DFT results

r²SCAN predicts that ThZrC2 (I41/amd) (no spin) has a shear modulus μ of 87 GPa and a Young's modulus E of 223 GPa. PBE gives Cs2ZnTiTe4 (I-42m) a calculated direct gap Eg^dir of 1.24 eV. PBE predicts that SnS (P213) has a density ρ of 4.51 g/cm3, a ΔE vs. competing phases of 34 meV per atom and a crystal binding energy relative to isolated atoms of 3.54 eV per atom. Experiment gives SnS (Pnma) a cohesive energy of 682 kJ/mol (heats of formation). Experiment gives SnS (herzenbergite, Pnma) a density of 5.22 g/cm³. r2SCAN+rVV10 gives rhombohedral YOF (R-3m) a formation energy per atom of -4.27 eV per atom. When it is measured, the formation enthalpy is -1235 kJ/mol, or -4.266 eV/atom (powder, 298 K, oxide melt drop solution calorimetry). r2SCAN+U predicts that CuCrF6 (P21/c) has a volume per atom of 11.4 Å³/atom. HSE06 predicts that NbRhSn half-Heusler has a calculated direct gap Eg^dir of 1.55 eV. PBE predicts that LuPdN (P4/mmm) has a density ρ of 10.78 g/cm3, a ΔE vs. competing phases of 229 meV per atom, a crystal binding energy relative to isolated atoms of 5.33 eV per atom and a DOS at the Fermi level of 0.39 per eV per atom. r²SCAN gives YBeC (P4/nmm) a formation energy per atom of -0.34 eV per atom. DD-r2SCANH with spin-orbit coupling gives AcNbO4 (I41/a) a calculated energy band gap of 7.11 eV. r2SCAN+rVV10 gives K2ZnSi5S12 (P1) a net magnetic moment μ of 0.00 μ_B/atom. PBE0 predicts that KNbF6 (F-43m) has a volume per atom of 20.9 Å³/atom. In experiments on KNbF6 (P-4c2), the volume is 16.85 Å³/atom (diffraction). r2SCAN+U predicts that MnTi3O6 (C2/c) has a volume per atom of 11.1 Å³/atom. r²SCAN gives ZrNiAl-type LaPtSn a net magnetic moment μ of 0.00 μ_B/atom. PBE predicts that corundum-type Ti2O3 has a formation energy per atom of -2.88 eV per atom. In the lab, it shows a formation enthalpy of -1518 kJ/mol, or -3.147 eV/atom (298 K). PBEsol+DMFT at 600 K with a fixed double counting, paramagnetic gives VCo2Zn (Fm-3m) (double counting: fixed, kelvin: 600) a PM-state E_gap (DMFT) of 0.0 eV, a DMFT quasiparticle mass enhancement m*/mb of 1.7, a linear specific-heat coefficient γ (DMFT, per f.u.) of 18.2 mJ/(mol K²), a largest persistent on-site moment along one axis in the paramagnetic DMFT solution of 0.4 μB and a largest equal-time local moment along one axis in DMFT of 1.86 μB. r2SCAN+rVV10 gives Ga2AlTe3 (Cm) a formation energy per atom of -0.43 eV per atom. PBE predicts that MgCu4In (F-43m) has a formation energy per atom of -0.11 eV per atom. r²SCAN gives LiClO4 (I-4) a shear modulus μ of 4 GPa and a Young's modulus E of 10 GPa. HSE06 predicts that BaGe2As2 (P42mc) has a calculated direct gap Eg^dir of 0.93 eV. PBE0 predicts that RbKF4 (P4/nbm) has a calculated energy band gap of 5.19 eV. r2SCAN+U+rVV10 predicts that Rb2CuFeCl6 (Fm-3m) has a formation energy per atom of -1.51 eV per atom. r2SCAN+rVV10 gives RbMnAs (P4/nmm) a net magnetic moment μ of 0.00 μ_B/atom. r²SCAN gives Co5S4 (P-43m) a formation energy per atom of -0.32 eV per atom. HSE06 gives K5CuAs2 (P63/mmc) a calculated direct gap Eg^dir of 1.06 eV.